DFT (PBEsol) run on NbNiSi (F-43m) finished: N(E) within ~0.2 eV of E_F = 0.917 states/eV per atom, mean Fermi speed = 3.178 10⁵ m/s
r²SCAN+rVV10 run on BiLi2O6Sb (R3) finished: effective mass of electrons = 0.48 m0
r²SCAN+rVV10 run on NbSe4W (P-6m2) finished: N(E) within ~0.2 eV of E_F = 0.439 states/eV per atom
r2SCAN meta-GGA run on ε-titanium dihydride (I4/mmm), under biaxial strain of -0.8% in the (001) plane finished: cell length a = 3.174 angstrom, c-axis lattice parameter = 4.221 angstrom, density = 3.896 g/cm^3, mean NN distance = 1.906 angstrom, shortest bond length from Ti to its first coordination sphere = 1.906 angstrom, largest Ti–ligand distance in the first coordination shell = 1.906 angstrom [lab value: unstrained TiH2 (face-centred tetragonal, I4/mmm): density = 3.91 g/cm³; unstrained TiH2 (ε, face-centred tetragonal, I4/mmm): a = 4.44 Å (face-centred tetragonal cell, cathodically formed hydride layer)]
DFT (PBEsol) run on Ga2Al2SbAs3 (Amm2), -0.75% uniaxial strain along [010] finished: calculated energy gap = 0.32 eV
GFN1-xTB (tight binding) run on ordered In0.75Al0.25N (Cm), under biaxial strain of +0.75% in the (001) plane finished: E(ε) − E(0) = 0.701 meV atom⁻¹, mean in-plane stress σ_∥ (positive = tensile) = 0.899 GPa
r²SCAN+D3(BJ) run on NbSe8TaW2 (Pmm2) finished: N(E) within ~0.4 eV of E_F = 0.333 states/eV per atom
DFT (PBEsol) run on TiW (Pm-3m), +1% (001) biaxial strain, out-of-plane dimension fixed finished: mean NN distance = 2.738 angstrom, shortest bond length from W to its first coordination sphere = 2.738 angstrom, largest W–ligand distance in the first coordination shell = 2.738 angstrom
DFT (PBEsol) run on wurtzite indium(III) nitride (remark: without LO-TO splitting) finished: highest optical phonon frequency at Γ = 560 1/cm [lab value: InN (F-43m): highest zone-centre phonon = 457 cm⁻¹ (film, Raman scattering)]
DFT (PBE) run on CNTaZr (P3m1), under biaxial strain of -1% in the (0001) plane finished: N(E) within ~0.2 eV of E_F = 0.229 states/eV per atom, mean Fermi speed = 5.338 10⁵ m/s, E(ε) − E(0) = 4.728 meV atom⁻¹, mean in-plane stress σ_∥ (positive = tensile) = -6.245 GPa
DFT (PBE) run on ordered MoTe0.75S1.25 (Cm) finished: calculated energy gap = 0.53 eV
rev-vdW-DF2 run on GeSb2S4, sheet (remark: doubtful: the gap is so narrow that the bands may be crossed or inverted) finished: calculated lowest direct band-gap energy E_dir = 0.400 eV
PET-OMat-S (machine-learned potential) run on Ba2TiNbO6 (P4/mmm) finished: volume per atom = 13.8 Å³ per atom
DFT (PBEsol) run on SSeSn, sheet (remark: doubtful: the gap is so narrow that the bands may be crossed or inverted) finished: calculated lowest direct band-gap energy E_dir = 0.611 eV
rVV10 run on niobium mononitride (Fm-3m), P = 4 GPa finished: N(E) within ~0.2 eV of E_F = 0.474 states/eV per atom, mean Fermi speed = 8.183 10⁵ m/s
rev-vdW-DF2 run on PbZnS2 (P3m1) (remark: doubtful) finished: effective mass of electrons = 0.41 m0
SevenNet-0 (machine-learned potential) run on awaruite (FeNi3) finished: volume per atom = 11.0 Å³ per atom [lab value: volume = 11.14 Å³/atom (diffraction)]
DFT (PBEsol) run on 4H-carborundum, +1.5% (0001) biaxial strain, out-of-plane dimension fixed finished: calculated energy gap = 2.10 eV [lab value: unstrained SiC (4H, P63mc): band gap = 3.23 eV (approximate)]
DFT (PBEsol) run on CrO4W (P-421m), under biaxial strain of +1.5% in the (110) plane finished: net magnetization = 0.00 Bohr magnetons per atom
MACE-MPA-0 (machine-learned potential) run on ordered CdS0.8Se0.2 (Cm) finished: formation energy from the elements = -0.64 eV/atom
GFN1-xTB (tight binding) run on AlGaInP3 (P3m1), under biaxial strain of +1% in the (10-10) plane finished: E(ε) − E(0) = 1.859 meV atom⁻¹, mean in-plane stress σ_∥ (positive = tensile) = 1.282 GPa
DFT (PBEsol) run on As2Ga6P3Sb (P3m1) finished: volume per atom = 22.3 Å³ per atom
MACE-MPA-0 (machine-learned potential) run on IrPt2NiSi4 (Pm), at 16 GPa finished: volume per atom = 13.4 Å³ per atom
DFT (PBEsol) run on Sc4InN5 (Immm), +1.2% uniaxial strain along [001] finished: harmonic mean of the directional hole effective masses = 0.462 m0, E(ε) − E(0) = 1.680 meV atom⁻¹, uniaxial tensile stress (negative in compression) = 4.062 GPa